Computed values

| Compound | Space group | System | Theory | Remark | Result | measured |
|---|---|---|---|---|---|---|
| Ba₂SrWO₆ (barium strontium tungsten oxide) | R-3, No. 148 | - | r2SCAN | - | calculated density 6.73 g/cm^3; energy relative to competing phases -36 meV per atom; E_coh per atom 6.08 eV per atom | - |
| barium carbide | Pa-3, No. 205 | - | PBE | - | calculated density 3.81 g/cm^3; energy relative to competing phases 144 meV per atom; E_coh per atom 5.80 eV per atom | BaC2 (I4/mmm): density 3.9 g/cm³ (X-ray density) |
| EuNO₂Ta | P4/mbm, No. 127 | - | r2SCAN | - | atomic volume 12.8 A^3/atom | - |
| CoHfF6 | P-1 | - | r2SCAN+U | - | calculated density 6.52 g/cm^3; energy relative to competing phases 34 meV per atom | - |
| Ti₅O₈ (titanium oxide) | C2/m, No. 12 | - | r2SCAN | - | atomic volume 10.6 A^3/atom | - |
| CoO₆PoRa₂ | Fm-3m, No. 225 | - | r2SCAN+U | the magnetic order is undecided | maximum local magnetic moment 2.57 Bohr magnetons; magnetization 0.00 T; abs((N_↑ − N_↓)/(N_↑ + N_↓)) at EF 0.0 % | - |
| matlockite-type SrClF | P4/nmm | - | r2SCAN0 | - | atomic volume 19.6 A^3/atom | volume 19.74 Å³/atom (diffraction) |
| CsTlHfO3 | Cmcm | - | PBEsol, Reuss's bound at 300 K | - | bulk modulus in the Reuss approximation at 300 K calculated with the PBEsol functional 29 GPa | - |
| LiAgZr₂F₁₁ (lithium silver zirconium fluoride) | C2/m, No. 12 | - | r2SCAN | - | maximum local magnetic moment 0.62 Bohr magnetons; magnetization 0.00 T; energy by which FM order is favored over the best competing order -7 meV per magnetic atom | - |
| cobalt trifluoride | C2/m, No. 12 | - | r2SCAN+U | - | calculated density 3.79 g/cm^3; energy relative to competing phases 7 meV per atom | CoF3 (phase not stated): density 3.88 g/cm³ (hexagonal crystals) |
| CoAuS₂ (cobalt gold sulfide) | R-3m, No. 166 | - | PBE | - | formation energy from the elements -0.36 eV per atom | - |
| BiCoF₆ (bismuth cobalt fluoride) | P4₂/mcm, No. 132 | - | r2SCAN+U | - | atomic volume 12.7 A^3/atom | - |
| Rb₂NaBiF₆ (rubidium sodium bismuth fluoride) | Fm-3m, No. 225 | - | r2SCAN+rVV10 | - | atomic volume 17.7 A^3/atom | volume 18.24 Å³/atom (diffraction) |
| ordered Gd₄Mg₀.₅Zn₀.₅ | P4/mmm, No. 123 | - | PBE | - | maximum local magnetic moment 7.25 Bohr magnetons; magnetization 1.16 T; abs((N_↑ − N_↓)/(N_↑ + N_↓)) at EF 4 %; energy by which FM order is favored over the best competing order -22 meV per magnetic atom | - |
| NaLaSe2 | R-3m | - | HSEsol | - | formation energy from the elements -1.95 eV per atom | - |
| platinum manganese | I4₁/amd, No. 141 | - | PBE | - | formation energy from the elements -0.38 eV per atom | - |
| TiFe3Co4 | P4/mmm | transition: Curie | PBE force theorem | - | θCW (magnetic force theorem) 1498 K; magnon bandwidth from the magnetic force theorem 841 meV; spin-wave stiffness D from the magnetic force theorem 501 meV Å² | - |
| Lu-Zr-Ir-Zn compound LuZrIrZn | P4/nmm, No. 129 | - | r2SCAN | - | bulk modulus B 125 GPa | - |
| CsCuZnSe₂ (cesium copper zinc selenide) | I4/m, No. 87 | - | r2SCAN | - | calculated density 5.11 g/cm^3; energy relative to competing phases 71 meV per atom; E_coh per atom 3.03 eV per atom | - |
| In₃SbSe₃ | R3m, No. 160 | - | optB86b-vdW | - | calculated density 5.81 g/cm^3; energy relative to competing phases 160 meV per atom | - |
| K-Pb compound K₉Pb | P-3m1, No. 164 | no spin | r2SCAN | - | formation energy from the elements -0.03 eV per atom | - |
| RbLiO | P4/nmm | - | r2SCAN | - | formation energy from the elements -1.50 eV per atom | - |
| Hg₄F₉ (mercury fluoride) | R-3m, No. 166 | - | r2SCAN | - | formation energy from the elements -1.45 eV per atom | - |
| GdHgCd2 | Cmcm | - | r2SCAN | - | atomic volume 23.6 A^3/atom | - |
| IMgN₃Th₂ | P-3m1, No. 164 | - | r2SCAN+rVV10 | - | magnetization M 0.00 μ_B/atom | - |
| Hf6CuAu | Pm-3 | - | r2SCAN | - | magnetization M 0.00 μ_B/atom | - |
| ordered CuGa₀.₅Al₀.₅Se₂ | I-4, No. 82 | - | r2SCAN | - | atomic volume 21.7 A^3/atom | - |
| praseodymium(III) oxide | R-3c, No. 167 | - | r2SCAN | - | formation energy from the elements -3.54 eV per atom | Pr2O3 (phase not stated): formation enthalpy -1828.8 kJ/mol (298 K) |
| TaRhB (tantalum rhodium boride) | Pnma, No. 62 | - | PBE | - | bulk modulus B 280 GPa | - |
| Pt₂AuB₂ (platinum gold boride) | P6₃/mmc, No. 194 | no spin | r2SCAN | - | calculated Eg 0.00 eV | - |
| gallium tribromide | P2₁/c, No. 14 | - | r2SCAN+D4 | - | atomic volume 32.6 A^3/atom | volume 32.76 Å³/atom (diffraction) |
| Be₂CrF₇ (beryllium chromium fluoride) | Imma, No. 74 | - | r2SCAN+U | - | atomic volume 22.7 A^3/atom | - |